When GeBiSbS4 [I-4m2, no. 119] is calculated with PET-OMat-S (machine-learned potential), the volume is 24 Å³/atom. We ran GFN1-xTB (tight binding) on ordered W0.875Mo0.125 [P-4m2, no. 115] (+0.8% strain applied along the [001] axis) and found that its volume is 18 Å³/atom. When CsLuS2 [R-3m] is calculated with PBE+D3, the volume is 28 Å³/atom. When the ruthenium oxide Ru3O [P-31c, no. 163] is calculated with PET-OMAD-S (machine-learned potential), the volume is 12 Å³/atom. We ran GGA-PBE on GaAl2SbAs2 [P3m1, no. 156] and found that its volume is 26 Å³/atom. When the tantalum ruthenium nitride TaRuN2 [P-3m1, no. 164] is calculated with PET-OMat-S (machine-learned potential), the volume is 10 Å³/atom. We ran GGA-PBE on cubic SrRuO3 [Pm-3m, no. 221] (remark: doubtful) and found that its volume is 13 Å³/atom. Experiment gives SrRuO3 (Pnma) a volume of 12.08 Å³/atom (diffraction). We ran SevenNet-0 (machine-learned potential) on Tl3Br2I [P-6m2, no. 187] and found that its volume is 41 Å³/atom. We ran SevenNet-0 (machine-learned potential) on Ti2ZrCN2 [I4/mmm, no. 139] ((110)-plane biaxial strain: -1.5%) and found that its volume is 11 Å³/atom. We ran vdW-DF-cx on CuPt-ordered In0.5Ga0.5As [R3m, no. 160] (+0.5% strain applied along the [0001] axis) and found that its volume is 26 Å³/atom. We ran SevenNet-l3i5 (machine-learned potential) on InLiO [P4/mmm] and found that its volume is 13 Å³/atom. We ran GGA-PBE on PbCaZrTiO6 [F-43m, no. 216] and found that its volume is 13 Å³/atom.